Q: What does PBEsol+U give for Ti2ZrHfO8 [C222, no. 21] (-0.75% (001) biaxial strain)?
A: The elastic strain energy is 0.874 meV/atom and the average in-plane stress (tensile positive) is -1.466 GPa.

Task: estimate the r²SCAN result for Al2GaN3 [P-3m1, no. 164].
Answer: atomic volume 9 Å³ per atom

Task: estimate the r²SCAN result for WGeO4 [P4/mmm, no. 123] (remark: doubtful: it includes the strain energy of another functional's geometry).
Answer: formation energy from the elements -1.5 eV per atom

Q: What does WC give for MnAu [Pm-3m, no. 221] (remark: not the ground state)?
A: The elastic modulus C12 is 122.8 GPa, the elastic modulus C44 is 76.94 GPa, the largest on-site spin moment is 4.058 μB and the Voigt-Reuss-Hill Poisson ratio ν_VRH is 0.364.
Experimentally, MnAu (phase not stated) has an ordered moment of 4.6 μB (for Mn, neutron diffraction).

Q: What does PET-OMat-S (machine-learned potential) give for WZrHf2C4 [C2/m, no. 12]?
A: The softest optical mode frequency at q = 0 (negative if unstable) is 93.68 1/cm.

Task: estimate the revPBE result for ZrO2 [P42/nmc] (+1% uniaxial strain along [100]).
Answer: atomic volume 12 Å³ per atom
When unstrained ZrO2 (P42/nmc) is measured, the volume is 11.13 Å³/atom (diffraction).

Task: estimate the RPBE result for α-Sn.
Answer: atomic volume 38 Å³ per atom
Measurements on it find a volume of 34.19 Å³/atom (diffraction).

Task: estimate the PET-OMat-S (machine-learned potential) result for HfTa2Si6 [C222].
Answer: atomic volume 15 Å³ per atom